Calculated properties

Crystal	Symmetry	Case	Theory	Remark	Calculated band gap [eV]	experiment
Ba2Zr3O8	No. 12	(110) slab, 17.2 Å thick film	HSE	-	5.0	-
Sc4CdAg	Cmmm	-	r²SCAN	-	0.0	-
LaFeO3	R-3c	(11-20) surface, 5.4 Å film	GGA-PBEsol	-	0.0	-
ScPd	-	(110) film, roughly 9 angstroms thick	mBEEF	-	0.0	-
BaLa3	No. 123	(110) slab, 5.2 Å thick film	HSE	-	0.0	-
BiYO3	Pna21	-	HSE	-	4.3	BiYO3 (defective fluorite-type cubic, Fm-3m): smallest direct gap = 3.6 eV (film, spectroscopic ellipsometry and optical transmission)
Mg4PdZn2	No. 166	(0001) slab, 14.4 Å thick film	GGA-PBEsol	-	0.0	-
BaSrLa2Cu2S6	No. 38	-	HSE	-	2.3	-
Ti4MnBi2	I4/mcm	(100) surface, 10.4 Å film	rMS-RPBEl	-	0.0	bulk Ti4MnBi2 (I4/mcm): band gap = 0 eV (a metal, no gap)
fcc Co	-	(111) slab, 4.0 Å thick film	LDA	-	0.0	bulk Co (A1, Fm-3m): band gap = 0 eV (metallic, no gap)
AgZnAsO4	I-4	(100) surface, 7.5 Å film	HISS+SOC	-	3.7	-
BaZrPd2Sb2	No. 164	(10-10) slab, 11.8 Å thick film	HSE	-	0.0	-
ScNi3Ga2	No. 194	-	r²SCAN+rVV10	-	0.0	-
ordered In0.5Ga0.5Bi	No. 12	(110) slab, 4.3 Å thick film	HSE12s	-	0.0	-
NdTeCl	P4/nmm	-	HSE	doubtful	1.0	-
Sc2Pt4SiGe	No. 38	-	rVV10	-	0.0	-
Mg3Ir2RhIn3	P-62m	(10-10) surface, 6.6 Å film	HISS	-	0.0	-
SrCuAs	No. 194	(11-20) slab, 4.2 Å thick film	GGA-PBEsol	-	0.9	-
Ir2RhAl8	No. 71	(001) slab, 17.1 Å thick film	SOGGA	-	0.0	-
Tl3AsSe3	No. 160	-	GGA-PBEsol	-	0.3	band gap = 1.3 eV
MgB	No. 166	(11-20) slab, 4.7 Å thick film	HISS	-	0.0	-
NaO	Cmce	-	r²SCAN	-	3.1	-
Ca3CuN2O	No. 123	(110) slab, 4.9 Å thick film	HSE	-	0.0	-
Y2CF2	-	(11-20) film, around 7 Å in thickness, indices relative to the ordered structure's axes, outermost Y exchanged for Lu	optB88-vdW	-	1.2	-
La2CrO6	No. 15	-	HISS+SOC	-	4.0	band gap = 2.39 eV (powder, diffuse reflectance absorption edge)
YNiGe2	Cmcm	(100) surface, 4.0 Å film	HSE03	-	0.0	-
orthorhombic CaZrO3	-	(001) slab, 5.6 Å thick film	r²SCAN	-	3.9	-
Cu2ZrS3	C2/m	(001) surface, 12.8 Å film	HISS	-	1.8	-
SnPtSe4	No. 12	-	HSE	-	0.9	-
WMo2O8	P-3m1	-	MS1	-	0.0	-
Sr3PbTe4	No. 123	(110) slab, 16.4 Å thick film	HSE	-	2.0	-
MgI2	R-3m	sheet, 1 layer	HISS	-	5.1	-